| Crystal | Space group | System | Theory | Remark | Result | measured |
|---|---|---|---|---|---|---|
| In4Cu3Ti | P4/mmm, No. 123 | - | MS-PBEl | - | formation energy 0.0 eV/atom | - |
| RuIr7 | Fm-3m | - | DFT-LDA | - | volume 14 Å³/atom | - |
| Ag2Al2S3Te | C2 | - | r²SCAN | - | formation energy -0.8 eV/atom | - |
| Sc3Ni2Ga | P4/mmm | - | PET-OMat-S (machine-learned potential) | without LO-TO splitting | highest zone-center phonon 258 cm-1 | - |
| AlCdAsSe | R3m, No. 160 | ε_biax = -2% in the (0001) plane | B3PW91 | - | calculated smallest direct gap 2.255 eV | - |
| Ti5Pb | Cmmm | - | DFT-LDA | doubtful: it includes the strain energy of another functional's geometry | formation energy -0.1 eV/atom | - |
| LiAg2SbS4 | I-4 | -0.5% uniaxial strain along [110] | GGA-PBEsol | - | energy relative to the unstrained cell 0.082 meV/atom; uniaxial stress, positive in tension -0.231 GPa | - |
| YO2 | Immm, No. 71 | cell parameters taken from LaO2 | r²SCAN | - | mean distance to the nearest neighbour 2.019 Å; mean distance from the Y site to its 8 nearest neighbours 2.545 Å | - |
| Li2La4Pd3Pt3 | I4/mmm | - | GGA-PBEsol | - | density of states within about 0.4 eV of the Fermi level 0.405 states/eV per atom | - |
| SrGaAs | P3m1 | - | BEEF-vdW | - | shear modulus (Hill average) 20.25 GPa; Young's modulus (Hill average) 51.04 GPa; elastic constant C11 65.10 GPa; elastic constant C12 21.57 GPa; elastic constant C13 25.10 GPa | - |
| Hg4Pb2Se3S3 | P1, No. 1 | ε_biax = +3% in the (001) plane | GGA-PBEsol | - | lowest optical phonon at the zone centre (negative if imaginary) 16.73 cm⁻¹; mean electronic relative permittivity 9.420; long-wavelength refractive index (mean over directions) 3.069 | - |
| ZnLa2O4 | I4/mmm, No. 139 | - | BEEF-vdW | - | bulk modulus 118 GPa | - |
| Ti2CdO5 | Cmcm, No. 63 | - | SevenNet-0 (machine-learned potential) | - | volume 15 Å³/atom | - |
| SrS2 | I4/mcm, No. 140 | at p = 1.5 GPa | r²SCAN | - | change in volume -2.646 % | - |
| In2Rh3Ti | P4/mmm, No. 123 | - | MACE-MPA-0 (machine-learned potential) | - | shear modulus (Hill average) 36.85 GPa; Young's modulus (Hill average) 101.2 GPa; elastic constant C11 173.8 GPa; elastic constant C12 132.2 GPa; elastic constant C13 123.8 GPa; elastic constant C33 131.1 GPa | - |
| In2Fe2LaB | P4/mmm, No. 123 | - | PET-OMat-S (machine-learned potential) | - | volume 18 Å³/atom | - |
| ZnBeSeTe | R3m, No. 160 | - | GGA-PBEsol | - | formation energy -0.5 eV/atom | - |
| NbSbP2O10 | P4mm, No. 99 | - | GGA-PBEsol | - | volume 12 Å³/atom | - |
| Y2TeSeF2 | C2/m | +0.5% biaxial strain in the (010) plane | GGA-PBEsol | - | volume 22 Å³/atom | - |
| chalcopyrite CuGaSe2 | I-42d | +1% biaxial strain in the (100) plane, other dimensions held | HSE | - | calculated band gap 1.3 eV | unstrained CuGaSe2 (I-42d): band gap = 1.68 eV (bulk) |
| Cd2STe | Pmn2_1, No. 31 | at p = 1 GPa | HSE | - | calculated smallest direct gap 1.267 eV | - |
| Zn3CdS4 | Amm2, No. 38 | cell parameters taken from MgZn3S4 | DD-r²SCANH | - | calculated band gap 3.5 eV | Cd0.25Zn0.75S (alloy, P63mc): band gap = 3.2 eV (film, optical absorption) |
| Ga4BSb5 | R3m, No. 160 | - | r²SCAN+SOC | doubtful: it includes the strain energy of another functional's geometry | formation energy 0.0 eV/atom | - |
| NaKTeBr6 | P312, No. 149 | uniaxial strain ε = +0.5% along [11-20] | DFT-LDA | - | energy relative to the unstrained cell 0.014 meV/atom; uniaxial stress, positive in tension 0.026 GPa | - |
| ferroelectric orthorhombic HfO2 | - | ε_biax = -2% in the (001) plane | GGA-PBEsol | - | volume 11 Å³/atom | unstrained HfO2 (P21/c): volume = 11.53 Å³/atom (diffraction) |
| TaNb2Au6 | R-3m | at 8 GPa | GGA-PBEsol | - | volume 16 Å³/atom | - |
| CsYSSe | R3m | - | GGA-PBEsol | - | bulk modulus 42 GPa | - |
| Al2InFe | I4/mmm, No. 139 | - | SevenNet-0 (machine-learned potential) | - | lowest optical phonon at the zone centre (negative if imaginary) 85.73 cm⁻¹ | - |
| Pt2Sn2S2Te5Se | Cm, No. 8 | - | GGA-PBEsol | - | lowest optical phonon at the zone centre (negative if imaginary) 47.61 cm⁻¹ | - |
| NiF3 | Pm-3m | on the lattice of TiF3 | MS1 | - | mean Fermi velocity 4.939 10⁵ m/s; spin polarisation near the Fermi level 93.79 % | - |
| Pb3CdSe4 | C2/m | -1.5% biaxial strain in the (010) plane | GGA-PBEsol | - | lowest optical phonon at the zone centre (negative if imaginary) 47.95 cm⁻¹ | - |
| MoTi3C4 | R-3m, No. 166 | - | HSE | - | lowest optical phonon at the zone centre (negative if imaginary) 123.2 cm⁻¹ | - |